| compound | space group | system | method | remark | result | lab value |
|---|---|---|---|---|---|---|
| MgZr3N (110) | Pm-3m | - | r²SCAN | - | E_vac − EF 3.40 eV | - |
| Li3La3W2O12 | Ia-3d | (211) surface | r²SCAN | - | surface formation energy 1.24 J m-2 | - |
| TlIn5Hf2(BO3)8 | R-3 | neutral O vacancy defect, oxygen-rich environment | r²SCAN | - | ΔEf 5.93 eV | - |
| Sc11Nb3O24 | P1 | - | r²SCAN | - | magnetization M 0.00 μB per atom | - |
| sodium cuprate(III) | Cmcm | - | r²SCAN | - | formation energy -1.15 eV atom⁻¹ | - |
| Li3InO3 | R-3 | - | r²SCAN+rVV10 | - | volume 9.9 Å³ per atom | Li3InO3 (P-3c1): volume 9.91 Å³/atom (diffraction) |
| Ba2In2Se5 (100) | Pna2_1 | - | r²SCAN+rVV10 | - | surface formation energy 0.48 J m-2 | - |
| La2Pb5Sn3 | Cmmm | - | r²SCAN | - | compression modulus 48 GPa | - |
| AlB4C6N2 | Amm2 | - | r²SCAN | - | calculated bandgap 0.94 eV | - |
| Ca2ZnN2 | I4/mmm | - | HSE06 | - | calculated smallest valence-to-conduction band separation at the same k-point 1.97 eV | smallest direct gap 1.9 eV (crystalline Ca2ZnN2, powder) |
| Sr7Sc16CrSe32 | P-1 | - | HSEsol | - | calculated bandgap 1.47 eV | - |
| Sc5SnB8Sb | P3m1 | - | r²SCAN+rVV10 | - | magnetization M 0.00 μB per atom | - |
| Mn2NiAl | F-43m | neutral Mn vacancy defect | r²SCAN | - | change in net magnetic moment per vacancy 3.54 Bohr magnetons | - |
| GeSi7 | P6_3mc | neutral Si vacancy defect | r²SCAN | - | change in net magnetic moment per vacancy 0.00 Bohr magnetons | - |
| chalcopyrite ZnGeP2 | I-42d | - | G0W0 from r²SCAN | - | calculated difference between the direct and fundamental G0W0 band gaps without excitonic effects 0.11 eV | - |
| Rb2KBiO3 (110) | P2_13 | - | r²SCAN | - | valence band maximum below the vacuum level 3.88 eV | - |
| silver metagermanate | Pbcm | - | r²SCAN | - | volume 14.7 Å³ per atom | - |
| Ca2AgCd3As4 | P-3m1 | element: Ca | r²SCAN, initial state alone | - | average Ca 2p3/2 binding energy in the initial-state approximation 344.61 eV; span of 2p3/2 core-level energies over all calcium sites without final-state effects 0.04 eV | - |
| Ba4Zn5As4O3 | C222_1 | - | r²SCAN+rVV10 | - | shear modulus μ 36 GPa; modulus of elasticity 90 GPa | - |
| Zn2Sn3Ta2O13 (101) | P-1 | - | r²SCAN | - | valence band maximum below the vacuum level 7.12 eV | - |
| Ga32As8P23N (110) | I-42m | - | r²SCAN | - | surface formation energy 0.83 J m-2 | - |
| Ba2PtAu2 | Cmcm | - | PBEsol | - | density ρ 10.13 g/cc; ΔE vs. competing phases 53 meV atom⁻¹; Fermi-level density of states 0.34 per eV per atom | - |
| zinc-blende magnesium selenide | F-43m | - | r²SCAN+rVV10 | - | volume 26.0 Å³ per atom | - |
| Ca2PtSi3 | P6/mmm | - | r²SCAN | - | compression modulus 81 GPa | - |
| pyrochlore Y2Mn2O7 | - | - | r²SCAN+U | - | volume 11.1 Å³ per atom | volume 11.03 Å³/atom (diffraction) |
| D019 Fe3Sn | P6_3/mmc | interstitial H atom | r²SCAN | in a cell of 16 atoms | binding energy (BE) of one additional H atom -0.10 eV; partial atomic volume of a single added H atom 2.5 Å³ | - |
| Ta4C3 | R3m | - | r²SCAN | - | compression modulus 299 GPa | - |
| ZrIr2Zn | Cmcm | (001) surface | the study of adsorption in the RPA (on RPBE's orbitals and structures) | - | RPA energy of atop CO relative to its most stable non-atop site -0.18 eV | - |
| HfW2N4 | Pbcn | - | r²SCAN | - | density ρ 12.73 g/cc; ΔE vs. competing phases -163 meV atom⁻¹; E_coh 7.07 eV atom⁻¹ | - |
| Ni5Cu10C2 | P3m1 | - | r²SCAN | the magnetic order is undecided | maximum local moment m_max 0.82 Bohr magnetons; μ0M 0.19 T; absolute DOS spin polarization at EF 38 %; magnetic energy difference ΔE = E_other − EFM (lowest-energy other order) 0.0 meV per magnetic atom | - |
| GdV3O6 | C2/m | - | HSE06 | - | calculated smallest valence-to-conduction band separation at the same k-point 2.45 eV | - |
| Cs16TlAg8Bi7Cl48 | Fm-3m | - | HSEsol | - | density ρ 4.33 g/cc; ΔE vs. competing phases -1 meV atom⁻¹ | - |